CrMn<sub>3</sub>Ni<sub>2</sub> (Amm2), under 12 GPa pressure
functional: mBEEF
mean density of states in a window of roughly ±0.2 eV centred on E<sub>F</sub>: 1.195 states/eV per atom

Sc<sub>5</sub>NiAg<sub>4</sub> (P4/mmm)
functional: HSE06
compression modulus: 89 GPa

Tl2GeTe (I-42d)
functional: vdW-DF2
computed electronic band gap: 0.00 eV

In<sub>4</sub>Ga<sub>2</sub>N<sub>3</sub>As<sub>3</sub> (P-4m2)
functional: PET-MAD-S 1.6 (machine-learned potential)
compression modulus: 91 GPa

SrTiIrGa (F-43m)
functional: SCAN
average volume per atom: 17.7 Å³ per atom

Fe9Al2Zn (P-3m1)
functional: r²SCAN
compression modulus: 170 GPa

Ti<sub>2</sub>MoRh (P4/mmm), P4/mmm-type order, 67% pairs of dissimilar atoms
functional: r²SCAN
remark: doubtful
mean density of states in a window of roughly ±0.4 eV centred on E<sub>F</sub>: 0.726 states/eV per atom
total energy with respect to the Fm-3m-ordered phase: -3.301 meV/atom

VBr3 (C2/m), no spin
functional: LDA
mean density of states in a window of roughly ±0.4 eV centred on E<sub>F</sub>: 0.819 states/eV per atom

Pt<sub>6</sub>CdAl (P4/mmm)
functional: PBEsol
average volume per atom: 15.2 Å³ per atom

Xe (Im-3m), +1.2% shear strain between [001] and [110]
functional: LDA
computed lowest direct bandgap: 5.778 eV
lab value: unstrained Xe (fcc, Fm-3m): band gap = 9.3 eV

NbW<sub>7</sub> (P4/mmm), ε_[110] = +1.2%, uniaxial
functional: HSE06
computed electronic band gap: 0.00 eV

α-B2O3 (P3121), started as P3121
functional: PBEsol
average volume per atom: 9.1 Å³ per atom
lab value: volume = 9.05 Å³/atom (diffraction)

In<sub>2</sub>AlP<sub>3</sub> (Cm)
functional: SevenNet-0 (machine-learned potential)
E<sub>f</sub>: -0.34 eV per atom

Ga<sub>5</sub>N<sub>2</sub>As<sub>2</sub>Sb (R3m)
functional: PBEsol
E<sub>f</sub>: -0.01 eV per atom

Ne (Fm-3m)
functional: optB86b-vdW
electron band mass: 0.77 m_0
lab value: Ne (solid, Fm-3m): electron mass = 0.5 m_e (from Wannier series of methyl iodide impurity, impurity absorption spectra)

ordered Hg<sub>0.4</sub>Cd<sub>0.6</sub>Te (R3m)
functional: vdW-DF3-opt1
remark: doubtful: it includes the strain energy of another functional's geometry
E<sub>f</sub>: -0.24 eV per atom